Calculations on NaBr [F-43m] with HSE06@PBE yield a calculated smallest direct gap of 5.367 eV. As measured, NaBr (NaCl structure, Fm-3m) has a band gap of 7.5 eV.
Calculations on Ge3HfF10 [Pmmm] with GGA-PBEsol yield a calculated smallest direct gap of 3.000 eV.
Calculations on WMoSe2Te2 [P3m1] (-1.5% biaxial strain in the (0001) plane) with DFT-LDA yield a calculated smallest direct gap of 1.216 eV.
Calculations on platinum disulfide (PtS2) [No. 164] with rVV10 yield a calculated smallest direct gap of 0.707 eV.
With GGA-PBEsol, we obtain for HfZrTiSiO8 [No. 3] ((100) plane strained biaxially by -2%) a calculated smallest direct gap of 2.667 eV.
With DFT-LDA, we obtain for Zn2SnGeO6 [R3] a calculated smallest direct gap of 1.390 eV.
With PBE0@PBE, we obtain for wurtzite cadmium sulfide ([11-20] axis strained uniaxially by +3%) a calculated smallest direct gap of 2.780 eV. Experimentally, unstrained CdS (P63mc) has a band gap of 2.5 eV.
Calculations on 19H-silicon carbide ((0001) plane strained biaxially by +1.2%) with GGA-PBE yield a calculated smallest direct gap of 3.074 eV. When unstrained SiC (cubic, F-43m) is measured, the smallest direct gap is 6.0 eV (300 K).
With r2SCAN+D3(BJ), we obtain for selenium (Se) [No. 152] (+1.5% axial strain along [0001] at fixed cross-section) (remark: doubtful: it relaxed to a cell whose proportions differ from the given one's by over 8%) a calculated smallest direct gap of 1.155 eV. When unstrained Se (P3221) is measured, the smallest direct gap is 1.95 eV (at an unstated temperature).
With TPSS, we obtain for gallium nitride (GaN) ([1-100] axis strained uniaxially by +1%) a calculated smallest direct gap of 1.827 eV. In experiments on unstrained GaN (hexagonal, P63mc), the band gap is 3.44 eV (298 K).
Calculations on AuScO2 [No. 166] with GGA-PBEsol yield a calculated smallest direct gap of 1.819 eV.
Calculations on SnGeSi2O8 [No. 12] with GW (G0W0 from PBE) yield a calculated smallest direct gap of 4.773 eV.
With HSEsol, we obtain for Na3LiAl4O8 [No. 5] (lattice fixed to that of LiCu3Al4O8) a calculated smallest direct gap of 5.819 eV.
With PBE0, we obtain for LiBiV4O12 [P-1] (at 5 GPa) a calculated smallest direct gap of 3.166 eV.
With GW (G0W0 from PBE), we obtain for cesium hexachlorogermanate (Cs2GeCl6) [No. 225] a calculated smallest direct gap of 4.822 eV.
With GW (G0W0 from PBE), we obtain for Li2SnF6 [P-31m] a calculated smallest direct gap of 8.859 eV.
Calculations on Rb3TiF7 [No. 127] ([100] axis strained uniaxially by -1.5%) with HSE06 hybrid DFT yield a calculated smallest direct gap of 4.959 eV.
With PBE0, we obtain for Sc3InGaN5 [No. 107] a calculated smallest direct gap of 2.296 eV.
With GGA-PBEsol, we obtain for YSc2GaN4 [No. 160] a calculated smallest direct gap of 1.434 eV.
With GW (G0W0 from PBE), we obtain for magnesium silicon nitride (MgSiN2) [No. 156] a calculated smallest direct gap of 3.009 eV. In the lab, MgSiN2 (Pna21) shows a smallest direct gap of 6.35 eV (film, optical transmittance).
Calculations on ordered W0.5Mo0.5O3 [No. 103] (under 5 GPa pressure) with HSE06@PBE yield a calculated smallest direct gap of 2.562 eV.
Calculations on Mg2ZnO3 [No. 187] ((0001) plane strained biaxially by -1%) with DFT-LDA yield a calculated smallest direct gap of 2.267 eV.
Calculations on cubic potassium niobate with HSE06 hybrid DFT yield a calculated smallest direct gap of 3.255 eV.
With GGA-PBE, we obtain for BaSrHf2O6 [No. 123] a calculated smallest direct gap of 3.712 eV.
Calculations on Pb2TiHfO6 [No. 25] with r2SCAN0 yield a calculated smallest direct gap of 4.644 eV.
Calculations on ilmenite-type MnGeO3 [R-3] (at 10 GPa) with HSE06 hybrid DFT yield a calculated smallest direct gap of 3.839 eV and a largest spin moment on one atom of 4.541 μB. Experimentally, MnGeO3 (R-3) has an ordered moment of 4.6 μB (for Mn, at 4.2 K, by neutron diffraction, on a powder).
With PBE0, we obtain for YScSi2O7 [No. 5] ((010) plane strained biaxially by +1%) a calculated smallest direct gap of 7.563 eV.
With HSE06 hybrid DFT, we obtain for ScYO3 [R-3] (on the lattice of ScInO3) a calculated smallest direct gap of 6.519 eV.
Calculations on InAlO3 [No. 161] ((0001) plane strained biaxially by +2.25%) with HSE06@PBE yield a calculated smallest direct gap of 3.765 eV.
With GGA-PBEsol, we obtain for SnSi5Ge6 [No. 8] ([010] axis strained uniaxially by -0.5%) a calculated smallest direct gap of 0.376 eV.
Calculations on CdZn3S4 [P3m1] (+2% biaxial strain in the (0001) plane, other dimensions held) with GGA-PBEsol yield a calculated smallest direct gap of 1.453 eV. Experimentally, Cd0.25Zn0.75S (alloy, P63mc) has a band gap of 3.2 eV (film, optical absorption).
Calculations on B1 yttrium nitride ([110] axis strained uniaxially by -3%) with GGA-PBE (remark: doubtful: the gap is so narrow that the bands may be crossed or inverted) yield a calculated smallest direct gap of 0.444 eV. Experimentally, unstrained YN (Fm-3m) has a smallest direct gap of 1.45 eV (powder, optical absorption edge).